Computed values

GeSi2 (space group P-3m1), +2% biaxial strain in the (0001) plane by GFN1-xTB (tight binding) → cell volume per atom 23.3 Å³/atom
spinel cadmium indate (space group Fd-3m, no. 227), -2% equibiaxial strain in (110) by PBE → cell volume per atom 14.2 Å³/atom; vs lab value: unstrained CdIn2O4 (Fd-3m): volume = 13.75 Å³/atom (diffraction)